Computed values

r²SCAN run on HfNbO₈Ti₂ (Immm, No. 71), neutral Hf on the Ti site, 36-site supercell finished: near-Fermi-level density of states (DOS, window half-width ≈ 0.4 eV) = 0.280 states/eV per atom, spin polarization near the Fermi level = 64.66 %, net magnetic moment of the simulation cell (spin only) = 2.991 μB, largest local spin magnetic moment μ_spin = 0.380 μB
r²SCAN+D3(BJ)-ATM run on NbMo3S4Se4 (Pmm2), I substituting for S (next to 3 Mo), 1 in 16 finished: near-Fermi-level density of states (DOS, window half-width ≈ 0.4 eV) = 0.254 states/eV per atom
HSE06 run on MoNb₈Rh₇ (I4mm, No. 107), intermediate defect pair finished: near-Fermi-level density of states (DOS, window half-width ≈ 0.4 eV) = 0.717 states/eV per atom
r²SCAN run on CaLa2Bi9 (P4/mmm), neutral B interstitial, 24-atom cell finished: near-Fermi-level density of states (DOS, window half-width ≈ 0.4 eV) = 0.470 states/eV per atom
LDA run on Ge₃Hf₃Ti₂ (P6₃/mcm, No. 193), neutral Ti vacancy, 32-site supercell finished: near-Fermi-level density of states (DOS, window half-width ≈ 0.4 eV) = 0.617 states/eV per atom
GGA-PBEsol run on Ir₆Sc₅Sn (C2/m, No. 12), neutral Ir on the Sc site (site 2 of 3), 24-site supercell finished: near-Fermi-level density of states (DOS, window half-width ≈ 0.4 eV) = 0.456 states/eV per atom
mBEEF run on Ir₃MoTi₄ (I4/mmm, No. 139) finished: near-Fermi-level density of states (DOS, window half-width ≈ 0.4 eV) = 0.590 states/eV per atom
MS-B86bl run on Hf2Ti4In3 (C2/m), neutral Hf-on-Ti antisite (next to 1 Hf, 6 In and 5 Ti), 27-atom cell finished: near-Fermi-level density of states (DOS, window half-width ≈ 0.4 eV) = 0.923 states/eV per atom
HSE06 run on USbTe (P4/nmm) finished: near-Fermi-level density of states (DOS, window half-width ≈ 0.4 eV) = 0.454 states/eV per atom, spin polarization near the Fermi level = 61.08 %, largest local spin magnetic moment μ_spin = 2.613 μB; vs experiment: ordered moment = 1.93 μB (tetragonal P4/nmm, single crystal, for U, magnetization)
TASK run on Ir₃Si (I4/mcm, No. 140), Ta replacing Ir (13-fold site), 1 out of 24 finished: near-Fermi-level density of states (DOS, window half-width ≈ 0.4 eV) = 0.472 states/eV per atom
HSEsol run on HfN₆NbZr₄ (P3m1, No. 156), neutral Zr vacancy (site 3 of 4), 36-site supercell finished: near-Fermi-level density of states (DOS, window half-width ≈ 0.4 eV) = 0.225 states/eV per atom
mTASK run on Mg₂Rh (I4/mcm, No. 140), Cd replacing Mg, 1 out of 16 finished: near-Fermi-level density of states (DOS, window half-width ≈ 0.4 eV) = 0.348 states/eV per atom
r²SCAN+D3(BJ) run on Ge₁₁Sn (R3, No. 146) finished: near-Fermi-level density of states (DOS, window half-width ≈ 0.4 eV) = 0.035 states/eV per atom
r²SCAN run on Co₁₂Ta₃Ti (Immm, No. 71) (remark: doubtful) finished: near-Fermi-level density of states (DOS, window half-width ≈ 0.4 eV) = 0.832 states/eV per atom, spin polarization near the Fermi level = -66.70 %, largest local spin magnetic moment μ_spin = 1.378 μB, energy relative to the composition-weighted average of TiCo₃ and TaCo₃ in their I4/mmm forms = 2.296 meV per atom
GGA-PBEsol run on Al₅Au₇ (C2/m, No. 12) finished: near-Fermi-level density of states (DOS, window half-width ≈ 0.4 eV) = 0.261 states/eV per atom
r²SCAN+D3(BJ)-ATM run on PPd₈Zn₂ (P4/mmm, No. 123), neutral P vacancy, 44-site supercell finished: near-Fermi-level density of states (DOS, window half-width ≈ 0.4 eV) = 0.699 states/eV per atom
GAM run on CN₆Nb₄Ta₃ (P3m1, No. 156), As replacing N (site 1 of 6), 16.7% As substitution finished: near-Fermi-level density of states (DOS, window half-width ≈ 0.4 eV) = 0.312 states/eV per atom
HISS run on Ba2Au5Ag5 (Pmmm) finished: near-Fermi-level density of states (DOS, window half-width ≈ 0.4 eV) = 0.330 states/eV per atom
r²SCAN run on HfMo₃S₄Se₂Te₂ (Cm, No. 8) finished: near-Fermi-level density of states (DOS, window half-width ≈ 0.4 eV) = 0.369 states/eV per atom, energy relative to the composition-weighted average of Hf₂S₂TeSe and Mo₂S₂TeSe in their Imm2 forms = 27.26 meV per atom
SG4 run on Nb₅Ta₇ (Cmmm, No. 65) finished: near-Fermi-level density of states (DOS, window half-width ≈ 0.4 eV) = 1.385 states/eV per atom
rev-vdW-DF2 run on FePtTa₄ (P4/mcc, No. 124) finished: near-Fermi-level density of states (DOS, window half-width ≈ 0.4 eV) = 0.931 states/eV per atom
SCAN+rVV10 run on CIn₂La₆O (Fm3̄m, No. 225), Zn replacing In, 1 out of 8 finished: near-Fermi-level density of states (DOS, window half-width ≈ 0.4 eV) = 0.559 states/eV per atom
BEEF-vdW run on Pt2Ge (P31m), Cd substituting for Pt (10-fold site), 1 in 18 finished: near-Fermi-level density of states (DOS, window half-width ≈ 0.4 eV) = 0.212 states/eV per atom
OFR2 run on MgRu₂Sc₃ (P4/mmm, No. 123), Ag replacing Mg, 25% Ag substitution finished: near-Fermi-level density of states (DOS, window half-width ≈ 0.4 eV) = 0.556 states/eV per atom
WC run on MgO₄V₂ (R3m, No. 160), Au replacing Mg (4-fold site), 1 out of 4 finished: near-Fermi-level density of states (DOS, window half-width ≈ 0.4 eV) = 0.543 states/eV per atom, spin polarization near the Fermi level = 93.12 %, net magnetic moment of the simulation cell (spin only) = 15 μB, largest local spin magnetic moment μ_spin = 1.965 μB
GGA-PBEsol run on Co₄Fe₃Ni₅ (P4̄m2, No. 115) finished: near-Fermi-level density of states (DOS, window half-width ≈ 0.4 eV) = 0.911 states/eV per atom, spin polarization near the Fermi level = -39.29 %, largest local spin magnetic moment μ_spin = 2.713 μB
HSE06 run on CN₄Ta₃V₂ (P6̄m2, No. 187), neutral C on the N site (next to 6 Ta), 40-site supercell finished: near-Fermi-level density of states (DOS, window half-width ≈ 0.4 eV) = 0.349 states/eV per atom
TM run on CHf₄N₄Ti (I4/m, No. 87) finished: near-Fermi-level density of states (DOS, window half-width ≈ 0.4 eV) = 0.330 states/eV per atom
HSE06 run on Rh5Sn3 (Cmmm), In substituting for Sn (8-fold site), 1 in 12 finished: near-Fermi-level density of states (DOS, window half-width ≈ 0.4 eV) = 0.366 states/eV per atom
GGA-PBEsol run on Nb₂Ru₃Ti (P4/mmm, No. 123), Mn replacing Ti, 1 out of 4 finished: near-Fermi-level density of states (DOS, window half-width ≈ 0.4 eV) = 0.926 states/eV per atom, spin polarization near the Fermi level = 3.25 %, net magnetic moment of the simulation cell (spin only) = 4.68 μB, largest local spin magnetic moment μ_spin = 3.676 μB
HSE06 run on GeSn (P1̄, No. 2), Al replacing Sn (site 2 of 3), 1 out of 12 finished: near-Fermi-level density of states (DOS, window half-width ≈ 0.4 eV) = 0.165 states/eV per atom
HSE12s run on HfN₈Ti₄Zr₃ (R3m, No. 160), vanadium replacing Ti (site 3 of 4), 8.33% V substitution finished: near-Fermi-level density of states (DOS, window half-width ≈ 0.4 eV) = 0.311 states/eV per atom